trigonal ScYAlN₃ (space group P3m1) by PET-OMAD-S (machine-learned potential) -> second-order elastic constant C44 22.21 GPa
CuPt-ordered InGaAs2 (space group R3m) by LDA -> second-order elastic constant C44 30.16 GPa, ν_H 0.278, calculated Vickers hardness (empirical relation) 5.060 GPa, aggregate compressional wave velocity V_P 4.447 km/s, polycrystalline shear wave velocity 2.465 km/s, Debye temperature from elastic wave velocities 278.9 K
trigonal GaBN₂ (space group P3m1) by PET-OMAD-S (machine-learned potential) -> second-order elastic constant C44 130.2 GPa, ν_H 0.274, calculated Vickers hardness (empirical relation) 19.36 GPa, aggregate compressional wave velocity V_P 8.860 km/s, polycrystalline shear wave velocity 4.942 km/s, Debye temperature from elastic wave velocities 800.0 K
cubic Cs₄ZnCl₆ (space group Im3̄m) by PBEsol -> second-order elastic constant C44 9.40 GPa
rhombohedral lead metagermanate (space group R32) by MACE-MPA-0+D3(BJ) (machine-learned potential) -> second-order elastic constant C44 39.89 GPa
rhombohedral ordered Ga₀.₅Al₀.₅P₀.₅Sb₀.₅ (space group R3m) by SevenNet-l3i5 (machine-learned potential) -> second-order elastic constant C44 25.76 GPa
wurtzite indium(III) nitride by PBE -> second-order elastic constant C44 46.51 GPa, ν_H 0.309, calculated Vickers hardness (empirical relation) 7.956 GPa, aggregate compressional wave velocity V_P 5.391 km/s, polycrystalline shear wave velocity 2.834 km/s, Debye temperature from elastic wave velocities 372.1 K; vs experiment: Vickers hardness 11.2 GPa, Debye temperature 660 K (calorimetric, fit over narrow temperature range, heat capacity Debye fit); InN (P63mc): C44 55 GPa (film, grazing-incidence inelastic x-ray scattering)
rhombohedral ordered GeS₀.₇₅Se₀.₂₅ (space group R3̄m) by PET-MAD-S 1.6 (machine-learned potential) -> second-order elastic constant C44 55.78 GPa